DFT results

orthorhombic WMoC (Pca2₁, No. 29) was studied in r²SCAN, where its incompressibility equals 330 GPa.

Within r²SCAN+rVV10, monoclinic TlAuI₃ (P2₁/c, No. 14) is found to have an incompressibility of 17 GPa.

cubic CsTlF₃ (Fm3̄m, No. 225) was studied in r²SCAN, where its incompressibility equals 36 GPa.

Heusler Ni₂ZrIn was studied in r²SCAN, where its incompressibility equals 154 GPa.

Within GGA-PBE, LiAu4 (I4/m) is found to have an incompressibility of 109 GPa.

RbY2F7 (Cmmm) was studied in r²SCAN, where its incompressibility equals 61 GPa.

hexagonal La₄NiPtSb₄ (P6̄m2, No. 187) was studied in r²SCAN, where its incompressibility equals 74 GPa.

cubic Y₄Ir₇Ga₆ (Im3̄m, No. 229) (no spin) was studied in r²SCAN, where its incompressibility equals 157 GPa.

titanium nickelide austenite was studied in r²SCAN, where its incompressibility equals 175 GPa. Measurements on it find a bulk modulus of 140 GPa (B2).

Within r²SCAN, tetragonal ThZrC₂ (I4₁/amd, No. 141) (no spin) is found to have an incompressibility of 170 GPa.

cubic Rb₃HgCl₅ (Fm3̄m, No. 225) was studied in r²SCAN+rVV10, where its incompressibility equals 11 GPa.

Within r²SCAN, rhombohedral Fe₆NiPd (R3̄m, No. 166) is found to have an incompressibility of 181 GPa.

Within r²SCAN, CaAlSi (I41md) is found to have an incompressibility of 65 GPa.

NiAuSnBi (P21/m) was studied in r²SCAN, where its incompressibility equals 95 GPa.

orthorhombic Y₃Pt₄In₄ (Immm, No. 71) was studied in GGA-PBE, where its incompressibility equals 100 GPa.

Within r²SCAN+rVV10, Cs2LiScCl6 (R-3m) is found to have an incompressibility of 24 GPa.

tetragonal TbB₂C₂ (P4/mbm, No. 127) was studied in GGA-PBE, where its incompressibility equals 179 GPa.

Within r²SCAN, tetragonal NiBe₇B₂ (I4/mmm, No. 139) (no spin) is found to have an incompressibility of 155 GPa.

trigonal HgGeTeO₆ (P312, No. 149) was studied in r²SCAN, where its incompressibility equals 132 GPa.

AgSc2AsTe2 (P-3m1) was studied in r²SCAN, where its incompressibility equals 65 GPa.

NaAl(CO3)2 (R-3) was studied in r²SCAN+rVV10, where its incompressibility equals 87 GPa.

cubic ThAs (thorium monoarsenide) (Fm3̄m, No. 225) was studied in r²SCAN, where its incompressibility equals 106 GPa. Experimentally, it has a bulk modulus of 118 GPa (high-pressure X-ray diffraction).

Within r²SCAN, α-sodium monouranate is found to have an incompressibility of 65 GPa.

tetragonal Ti₂WRu₄Si (P4/mmm, No. 123) was studied in r²SCAN, where its incompressibility equals 268 GPa.